Computed values

Task: estimate the HSE06 result for DySi3O (P-3m1) (remark: 4f levels left out).
Answer: calculated Eg^dir 1.60 eV

Q: What does r²SCAN give for rhombohedral CaLi2As (R3m)?
A: The calculated Eg^dir is 0.89 eV.

Task: estimate the HSE06 result for cubic zirconium oxysulfide (P213).
Answer: calculated Eg^dir 4.24 eV and bandgap calculated with spin–orbit coupling (SOC) 3.47 eV

Experimentally, MgGeN2 (Pna21) has a band gap of 4.28 eV (film, optical transmittance).
Q: What does HSE06 give for orthorhombic magnesium germanium nitride (Pca21)?
A: The calculated Eg^dir is 4.13 eV and the bandgap calculated with spin–orbit coupling (SOC) is 4.13 eV.

Q: What does HSE06 give for monoclinic calcium gallate (P2/m)?
A: The calculated Eg^dir is 5.26 eV and the bandgap calculated with spin–orbit coupling (SOC) is 4.93 eV.

Q: What does HSE06 give for hexagonal Ba3Ti3O12B2 (P-62m)?
A: The calculated Eg^dir is 4.18 eV, the theoretical density is 5.03 g/cc and the energy relative to the most stable decomposition products is 21 meV/atom.

Q: What does HSE06 give for rhombohedral KSbTe2 (R-3m)?
A: The calculated Eg^dir is 1.66 eV and the bandgap calculated with spin–orbit coupling (SOC) is 1.03 eV.

Task: estimate the HSE06 result for VCoSi (F-43m).
Answer: calculated Eg^dir 2.00 eV

In experiments on Y2WO6 (P21/m), the density is 6630 kg/m³, or 6.63 g/cm³.
Task: estimate the HSE06 result for Y2WO6 (P212121).
Answer: calculated Eg^dir 5.02 eV, theoretical density 6.32 g/cc and energy relative to the most stable decomposition products -20 meV/atom

Q: What does HSE06+D3 give for monoclinic tin(II) tetrafluoroborate (C2)?
A: The calculated Eg^dir is 6.79 eV, the theoretical density is 3.30 g/cc and the energy relative to the most stable decomposition products is 9 meV/atom.

Q: What does HSE06 give for orthorhombic Zn2HgS3 (Fdd2)?
A: The calculated Eg^dir is 2.11 eV.

Q: What does HSE06 give for tetragonal InBe2AgTe4 (I-42m)?
A: The calculated Eg^dir is 2.06 eV, the theoretical density is 5.61 g/cc and the energy relative to the most stable decomposition products is 60 meV/atom.

In the lab, ZnTi1.5O4 (alloy, spinel, Fd-3m) shows a density of 4.52 g/cm³ (X-ray density).
Task: estimate the PBE0 result for triclinic Ti3Zn2O8 (P-1).
Answer: calculated Eg^dir 5.53 eV, theoretical density 4.83 g/cc and energy relative to the most stable decomposition products 53 meV/atom

Task: estimate the HSE06 result for (NH4)3RbGe4Br12 (P1).
Answer: calculated Eg^dir 2.21 eV and bandgap calculated with spin–orbit coupling (SOC) 2.17 eV

Q: What does HSE06+D3 give for rhombohedral Sn2PtSe6 (R-3)?
A: The calculated Eg^dir is 1.80 eV, the theoretical density is 7.26 g/cc and the energy relative to the most stable decomposition products is -10 meV/atom.

Task: estimate the r²SCAN+U result for rhombohedral TiRh2MgO6 (R3).
Answer: calculated Eg^dir 1.71 eV